- (11-20) Hf2ScZr4 surface in R-3m, 6.4 Å film: DFT-PBEsol surface energy 1.78 J/m2
- AgAu3C4N4S4 in P1: DFT-PBEsol theoretical band gap 2.13 eV
- (101) yttrium titanium oxysulfide surface in I4/mmm, 7.4 Å film: DFT-HSE06 mean distance to the nearest neighbour 2.098 Å, distance between the film's outermost nuclei 6.321 Å, shortest distance between two atoms 1.774 Å
- GeSi4Sn in I-4m2: DFT-r2SCAN mean electron mass 0.27 m_e
- CoLa3Sn in Pm-3m, Cu substitutional on Co (CuCo), 1 in 8: DFT-PBEsol density of states within about 0.4 eV of the Fermi level 0.764 states/eV per atom
- Hg2Mg3Se5 in I-4m2: DFT-HSE06 lattice constant a 4.288 Å, lattice constant c 30.01 Å, density 5.231 g/cm³, mean distance to the nearest neighbour 2.607 Å, shortest distance between two atoms 2.579 Å
- CaMgP2Se6 in R3, two-dimensional (2D) nanosheet, 4 layers: MACE-MPA-0+D3(BJ) (machine-learned potential) cleavage energy 0.30 J/m2
- In4Al2N3P3 in Cm, Se substituting for P (next to 2 Al and 2 In), 1 in 9: DFT-r2SCAN density of states within about 0.4 eV of the Fermi level 0.070 states/eV per atom
- Ba4Cu8Se3Te5 in Pm: DFT-r2SCAN mean electron mass 0.49 m_e
- (110) In4NbRh5 surface in P4/mmm, 8.6 Å film: MACE-MPA-0 (machine-learned potential) surface energy 1.23 J/m2
- CuInTe2 in I-42d: DFT-HSE06 theoretical band gap 1.03 eV; vs measured: band gap 0.95 eV
- Au4Cu5Zn in C2/m: DFT-HSE06 (remark: doubtful: it includes the strain energy of another functional's geometry) energy of formation -0.11 eV/atom
- Cd6MgSe8Zn in I-4m2, neutral Se vacancy defect (VSe) (next to 3 Cd and 1 Mg), 32-atom cell: DFT-HSE06 theoretical widest gap near the Fermi level 1.933 eV, theoretical gap between filled and empty levels 1.933 eV
- (11-20) BiLiSn3Te5 surface in R3m, 6.6 Å film: DFT-PBEsol electron affinity 4.27 eV
- MgZn3STe3 in Amm2: DFT-PBEsol volume 26.9 Å³/atom
- Ca2In8Sn in Cmmm, Ga substitutional on In (GaIn) (site 3 of 3), 1 in 24: r2SCAN+SOC density of states within about 0.4 eV of the Fermi level 0.458 states/eV per atom